Simulation summary

Measurements on SrY2O4 (Pnma) find a shear modulus of 64 GPa (polycrystal, 99% dense, ultrasonic pulse-echo) and a Young's modulus of 162 GPa (CaFe2O4 type, orthorhombic, ceramic, 298 K, about 99% dense, ultrasonic pulse-echo).
Task: estimate the r²SCAN result for strontium yttrium oxide (No. 62).
Answer: G 69 GPa and Young's modulus 173 GPa

Task: estimate the r²SCAN result for BaIrIn4 (No. 51).
Answer: G 32 GPa and Young's modulus 80 GPa

Task: estimate the r²SCAN result for Cd2TiO4 (No. 227).
Answer: G 49 GPa and Young's modulus 133 GPa

Q: What does r²SCAN give for K2SrZn2O4 (No. 52)?
A: The G is 28 GPa and the Young's modulus is 74 GPa.

Task: estimate the r²SCAN result for stannite Cu2HgGeTe4 (I-42m).
Answer: G 23 GPa and Young's modulus 59 GPa

Task: estimate the r2SCAN+U result for Gd2W2O9 (No. 14).
Answer: G 58 GPa and Young's modulus 153 GPa

Q: What does r²SCAN give for AgZn2InTe4 (No. 82)?
A: The G is 19 GPa and the Young's modulus is 50 GPa.

Q: What does r2SCAN+rVV10 give for B2S2O9 (No. 5)?
A: The G is 42 GPa and the Young's modulus is 94 GPa.

Task: estimate the r²SCAN result for AgGaCr4S8 (No. 216).
Answer: G 37 GPa and Young's modulus 99 GPa

Q: What does r²SCAN give for MnFeAl (No. 129)?
A: The G is 57 GPa and the Young's modulus is 144 GPa.

Q: What does r2SCAN+rVV10 give for Hf3NbO (No. 221)?
A: The G is 84 GPa and the Young's modulus is 215 GPa.

Q: What does r²SCAN give for La2ZnO4 (No. 62)?
A: The G is 39 GPa and the Young's modulus is 103 GPa.

Q: What does r²SCAN give for Sc3SbTe3 (I4132)?
A: The G is 31 GPa and the Young's modulus is 75 GPa.

Q: What does r²SCAN give for PbYCuS3 (No. 62)?
A: The G is 31 GPa and the Young's modulus is 79 GPa.

Task: estimate the r²SCAN result for Co4Ga3Sn (R-3m).
Answer: G 74 GPa and Young's modulus 193 GPa

Task: estimate the r2SCAN+rVV10 result for ZrPt8 (No. 139).
Answer: G 90 GPa and Young's modulus 244 GPa